{"formula": "C15 TaCr2", "xc": "PET-OMAD-S (machine-learned potential)", "remark": "without LO-TO splitting", "maximum zone-center phonon frequency (no LO-TO splitting) [1/cm]": 372}
{"formula": "Rb2CrCl4", "sg": "I4/mmm", "xc": "PET-OMat-S (machine-learned potential)", "remark": "without LO-TO splitting", "maximum zone-center phonon frequency (no LO-TO splitting) [1/cm]": 252}
{"formula": "HgAlSbTe", "sg": "R3m", "xc": "HSE", "theoretical direct band gap [eV]": 0.876}
{"formula": "Y2ZrCu3", "sg": "P-3m1", "xc": "PET-OMat-S (machine-learned potential)", "remark": "without LO-TO splitting", "maximum zone-center phonon frequency (no LO-TO splitting) [1/cm]": 159}
{"formula": "NaRbSeO4", "sg": "I-4", "xc": "SevenNet-0 (machine-learned potential)", "bulk modulus B0 [GPa]": 22}
{"formula": "brownmillerite-type Sr2In2O5", "case": "-1% strain applied along the [001] axis", "xc": "PET-OMAD-S (machine-learned potential)", "atomic volume [Å³/atom]": 15.4, "experiment": "unstrained Sr2In2O5 (Ima2): volume = 15.46 Å³/atom (diffraction)"}
{"formula": "Ge3S5Se", "sg": "Cm", "case": "(001) in-plane biaxial strain of +3%", "xc": "r2SCAN+rVV10", "unit-cell edge length a [Å]": 13.72, "unit cell dimension b [Å]": 3.549, "unit cell dimension c [Å]": 8.278, "theoretical density [g/cc]": 3.985, "avg. NN distance rNN [Å]": 2.384, "minimum first-shell distance around Se [Å]": 2.499}
{"formula": "Li3Lu3Zn2Ag", "sg": "P-62m", "xc": "r²SCAN", "density of states within about 0.4 eV of the Fermi energy [states/eV per atom]": 0.743, "maximum phonon frequency at Γ (simulation cell) [1/cm]": 409.7, "E_mix (ref. LiLuZn and LiLuAg, both P-62m) [meV per atom]": -2.106}
{"formula": "GaNbO4", "sg": "I41md", "xc": "GGA-PBEsol", "atomic volume [Å³/atom]": 10.9, "experiment": "GaNbO4 (C2): volume = 12.59 Å³/atom (diffraction)"}
{"formula": "InGaSTe", "sg": "P3m1", "xc": "B3LYP", "theoretical electronic band gap [eV]": 0.96}
{"formula": "Nb6Cr", "sg": "C2/m", "xc": "MACE-MPA-0 (machine-learned potential)", "frequency of the lowest Γ-point optical mode (negative values denote imaginary frequencies) [1/cm]": 98.57}
{"formula": "Cs2CdGeS4", "sg": "I-4", "xc": "SCAN+rVV10", "electron effective mass [m_0]": 0.46}
{"formula": "VNi5", "sg": "F-43m", "xc": "SevenNet-0 (machine-learned potential)", "remark": "without LO-TO splitting", "maximum zone-center phonon frequency (no LO-TO splitting) [1/cm]": 486}
{"formula": "SrGeBr6", "sg": "Fm-3m", "xc": "r²SCAN", "remark": "doubtful", "orientationally averaged electronic relative permittivity εr,∞": 3.213, "long-wavelength refractive index n∞ averaged over polarisation directions": 1.792}
{"formula": "WSnS2Se2", "sg": "P-3m1", "xc": "rVV10", "ΔHf [eV/atom]": -0.31}
{"formula": "AgCuAl2", "sg": "R3m", "xc": "EAM (force field)", "remark": "doubtful: it relaxed to a cell whose proportions differ from the given one's by over 8%", "Hill-averaged shear modulus GH [GPa]": 34.49, "Hill-averaged Young's modulus [GPa]": 93.78, "single-crystal elastic constant C11 [GPa]": 173.3, "single-crystal elastic constant C12 [GPa]": 96.13, "single-crystal elastic constant C13 [GPa]": 74.52, "single-crystal elastic constant C33 [GPa]": 167.2}
{"formula": "Ta2Ru2RhCo3", "sg": "C2/m", "xc": "HSE", "density of states within about 0.2 eV of the Fermi energy [states/eV per atom]": 0.501, "Hill-averaged shear modulus GH [GPa]": 154.3, "Hill-averaged Young's modulus [GPa]": 392.5, "Voigt-Reuss-Hill Poisson ratio ν_VRH": 0.272, "isotropic aggregate VP [km s⁻¹]": 6.064, "speed of sound (shear waves, polycrystal) [km s⁻¹]": 3.395}
{"formula": "Pb3SeTe2", "sg": "P-3m1", "xc": "GGA-PBEsol", "atomic volume [Å³/atom]": 31.7}
{"formula": "FeSi-type RuSi", "case": "(111) in-plane biaxial strain of -1%", "xc": "r²SCAN", "unit-cell edge length a [Å]": 4.687, "theoretical density [g/cc]": 8.334, "avg. NN distance rNN [Å]": 2.375, "minimum first-shell distance around Si [Å]": 2.369, "longest Si bond length in the first coordination shell [Å]": 2.939, "strain along the (111) plane normal [%]": 0.617, "experiment": "unstrained RuSi (B20, P213): a = 4.707 Å; unstrained RuSi (cubic, T^4, P213): density = 8.3 g/cm³"}
{"formula": "Ba2SrCaO4", "sg": "P2/m", "xc": "GGA-PBEsol", "frequency of the lowest Γ-point optical mode (negative values denote imaginary frequencies) [1/cm]": 57.94, "orientationally averaged electronic relative permittivity εr,∞": 4.179, "long-wavelength refractive index n∞ averaged over polarisation directions": 2.044}
{"formula": "CaB2SiO6", "sg": "R-3", "case": "(11-20) in-plane biaxial strain of +1%", "xc": "MACE-MPA-0 (machine-learned potential)", "atomic volume [Å³/atom]": 9.8}
{"formula": "RbNbS2", "sg": "P-6m2", "xc": "GW (G0W0@HSE06)", "theoretical electronic band gap [eV]": 1.33}
{"formula": "hcp Au", "sg": "P63/mmc", "xc": "r²SCAN", "remark": "doubtful: the k-mesh, or the interpolation on it, may be too coarse", "unit cell dimension c [Å]": 4.872, "experiment": "a = 2.9, c = 4.88 Å (diffraction)"}
{"formula": "ZnSiN2", "sg": "P3m1", "xc": "r²SCAN", "theoretical direct band gap [eV]": 1.176}
{"formula": "CuHfN2", "sg": "I41/amd", "xc": "r²SCAN", "frequency of the lowest Γ-point optical mode (negative values denote imaginary frequencies) [1/cm]": 97.04}
{"formula": "AgInI4", "sg": "I-4", "case": "at 3 GPa", "xc": "r²SCAN", "frequency of the lowest Γ-point optical mode (negative values denote imaginary frequencies) [1/cm]": 37.20, "orientationally averaged electronic relative permittivity εr,∞": 4.995, "long-wavelength refractive index n∞ averaged over polarisation directions": 2.235}
{"formula": "RbTaSe2", "sg": "P-6m2", "xc": "r²SCAN", "hole effective mass mh* harmonically averaged over directions [m_0]": 0.568}
{"formula": "Ag2CdGeTe2Se2", "sg": "C2", "xc": "r²SCAN", "remark": "doubtful: the gap is so narrow that the bands may be inverted", "hole effective mass mh* harmonically averaged over directions [m_0]": 0.601}
{"formula": "MoOBr2Cl2", "sg": "P1", "xc": "vdW-DF3-opt2", "atomic volume [Å³/atom]": 24.0}
{"formula": "CoPd3Si8", "sg": "Pm-3m", "xc": "GGA-PBEsol", "bulk modulus B0 [GPa]": 153}
{"formula": "AgRb2GaF6", "sg": "P-3m1", "xc": "DFT-LDA", "remark": "doubtful: it includes the strain energy of another functional's geometry", "ΔHf [eV/atom]": -2.51}
{"formula": "Pt3Se4Te2", "sg": "P3m1", "case": "under 0.5 GPa", "xc": "r2SCAN+D3(BJ)", "frequency of the lowest Γ-point optical mode (negative values denote imaginary frequencies) [1/cm]": 32.33}